Calculated properties

intermetallic Ag5Sn [C2] was studied in PET-OMAD-S (machine-learned potential), where its lowest zone-centre optic mode frequency (negative when imaginary) equals 62.07 cm^-1.
MoP [P-6m2] (+2% biaxial strain in the (11-20) plane) was studied in GGA-PBEsol, where its average DOS within approximately ±0.2 eV of the Fermi level equals 0.396 states/eV per atom, its Fermi velocity averaged over the Fermi surface equals 6.166 10⁵ m/s, its Drude plasma energy ħω_p averaged over directions equals 5.483 eV, its ρ × λ (directional average) equals 11.11 10⁻¹⁶ Ω m², its strain energy Es equals 16.62 meV/atom and its mean in-plane stress σ∥ (positive = tensile) equals 9.281 GPa.
Within HSE, intermetallic Pd2Ga3 [P-3m1] (with the lattice vectors of Pd2Al3) is found to have a lowest zone-centre optic mode frequency (negative when imaginary) of 100.3 cm^-1.
Within sX-LDA, CaSn4Se3S2 [Cm] is found to have a calculated Eg (direct) of 0.540 eV.
Within GGA-PBEsol, manganese aluminum gallium nitride (Mn6AlGaN2) [Fm-3m] is found to have a formation energy per atom of -0.45 eV/atom.
intermetallic Hf5Cu [P4/mmm] was studied in MACE-MPA-0 (machine-learned potential), where its bulk elastic modulus equals 113 GPa.
stannite Cu2CdGeTe4 (with the lattice vectors of Cu2ZnGeTe4) was studied in MN15, where its calculated Eg (direct) equals 2.152 eV.
Within r²SCAN, intermetallic Ta3Ru4Cu [Pmmm] (under uniaxial strain of +4.5% in the [001] direction, other dimensions fixed) is found to have an average DOS within approximately ±0.2 eV of the Fermi level of 0.290 states/eV per atom, a strain energy Es of 33.08 meV/atom and a tension-positive uniaxial stress of 14.97 GPa.
intermetallic Y3CuIn2Al3 [P-62m] was studied in HSE, where its calculated band gap equals 0.00 eV.
B20 cobalt monosilicide (+1.2% [110] uniaxial strain) was studied in GGA-PBEsol (remark: without LO-TO splitting), where its maximum zone-center phonon frequency (no LO-TO splitting) equals 438 cm^-1. In the lab, unstrained CoSi (P213) shows a highest zone-centre phonon of 420 cm⁻¹ (single crystal, infrared reflectivity).
Within HSE, barium copper sulfide (Ba2CuS3) [Immm] is found to have a formation energy per atom of -1.58 eV/atom.
Within HSE06+D3(BJ), LiGaSSe [R3m] is found to have a formation energy per atom of -0.77 eV/atom.
Within GGA-PBEsol, intermetallic HfTiMoPt [P4mm] is found to have an elastic constant C13 of 130.8 GPa, an elastic constant C33 of 323.2 GPa, an elastic constant C44 of 57.74 GPa, a VRH Poisson's ratio of 0.343, a longitudinal wave velocity of the polycrystalline aggregate of 4.664 km s⁻¹ and a transverse sound velocity vt of the polycrystalline aggregate of 2.282 km s⁻¹.
Within BEEF-vdW, intermetallic Ti3W2Al [P4/mmm] is found to have a volume of 16.2 Å3/atom.
Within SevenNet-0 (machine-learned potential), Mg5S4Te [I-4m2] (+2.25% biaxial strain in the (001) plane) is found to have a volume of 25.4 Å3/atom.
Within GGA-PBEsol, intermetallic ZrTiAg [I4mm] (+2% [100] uniaxial strain) (remark: without LO-TO splitting) is found to have a maximum zone-center phonon frequency (no LO-TO splitting) of 249 cm^-1.